DFT results

* LaNi₂Ge₂ in I4/mmm: DFT (PBEsol) a-axis lattice constant 4.155 angstrom, lattice parameter c 9.776 angstrom, theoretical density 7.900 g/cm^3, average distance from each atom to its closest neighbor 2.532 angstrom, minimum nearest-neighbour distance 2.363 angstrom; vs lab value: a = 4.186, c = 9.904 Å (ThCr2Si2-type body-centred tetragonal, 300 K, powder XRD)
* La₃Al₁₁ in Immm: r2SCAN meta-GGA a-axis lattice constant 4.424 angstrom, unit-cell edge length b 10.09 angstrom, lattice parameter c 13.13 angstrom; vs lab value: a = 4.431 Å (diffraction, on the paper's own axes)
* La3Sn in Pm-3m, Al substituting for Sn, 1 in 8: DFT (PBE) a-axis lattice constant 5.041 angstrom, average distance from the dopant site to its 12 nearest neighbors 3.550 angstrom, change in cell volume per atom -0.401 %
* chalcopyrite copper indium sulfide in I-42d, Pb_In defect, substitution level 1/8: DFT (PBE) a-axis lattice constant 5.603 angstrom, lattice parameter c 11.31 angstrom, average distance from the dopant site to its 4 nearest neighbors 2.729 angstrom, change in cell volume per atom 1.616 %
* cristobalite-like germanium diselenide in I-42d: DFT (PBEsol) a-axis lattice constant 5.788 angstrom, lattice parameter c 9.611 angstrom, theoretical density 4.757 g/cm^3, average distance from each atom to its closest neighbor 2.377 angstrom, average distance from Se to its 2 nearest neighbors 2.377 angstrom; vs lab value: a = 5.731, c = 9.691 Å (powder X-ray diffraction); GeSe2 (amorphous): density 4.22 g/cm³
* monoclinic ZrO2 in P21/c: DFT (PBE) a-axis lattice constant 5.190 angstrom, unit-cell edge length b 5.243 angstrom, lattice parameter c 5.379 angstrom, theoretical density 5.673 g/cm^3, average distance from each atom to its closest neighbor 2.094 angstrom, angle β between the conventional lattice vectors a and c 99.68 °; vs lab value: a = 5.147, b = 5.205, c = 5.319 Å (powder XRD, on the paper's own axes), density 5850 kg/m³, or 5.85 g/cm³ (monoclinic baddeleyite, 298 K)
* WMoSe4 in C2/m: r2SCAN+D3(BJ) a-axis lattice constant 26.68 angstrom, unit-cell edge length b 3.302 angstrom, lattice parameter c 5.719 angstrom, theoretical density 8.039 g/cm^3, average distance from each atom to its closest neighbor 2.526 angstrom, angle β between the conventional lattice vectors a and c 102.4 °
* cobalt monoboride (CoB) in Cmcm: DFT (PBEsol) a-axis lattice constant 2.813 angstrom, unit-cell edge length b 7.143 angstrom, lattice parameter c 3.019 angstrom, theoretical density 7.637 g/cm^3, average distance from each atom to its closest neighbor 1.947 angstrom, minimum nearest-neighbour distance 1.841 angstrom; vs lab value: CoB (orthorhombic, Pnma): density 7.32 g/cm³
* rock-salt AgCl in Fm-3m: r2SCAN meta-GGA a-axis lattice constant 5.541 angstrom, theoretical density 5.596 g/cm^3, average distance from each atom to its closest neighbor 2.771 angstrom, minimum nearest-neighbour distance 2.771 angstrom; vs lab value: a = 5.55 Å, density 5.578 g/cm³
* InGaS₃ in R32: DFT (PBE) a-axis lattice constant 6.451 angstrom, lattice parameter c 17.30 angstrom, theoretical density 4.486 g/cm^3, average distance from each atom to its closest neighbor 2.508 angstrom, average distance from Ga to its 6 nearest neighbors 2.513 angstrom
* ordered In₁.₅Ga₀.₅O₃ in R3: DFT (PBEsol) a-axis lattice constant 5.392 angstrom, lattice parameter c 14.23 angstrom, theoretical density 7.093 g/cm^3, average distance from each atom to its closest neighbor 2.050 angstrom, average distance from In to its 6 nearest neighbors 2.193 angstrom
* ordered Sn₀.₄Si₀.₁Ge₀.₅ in R3m: r2SCAN meta-GGA a-axis lattice constant 4.246 angstrom, lattice parameter c 52.54 angstrom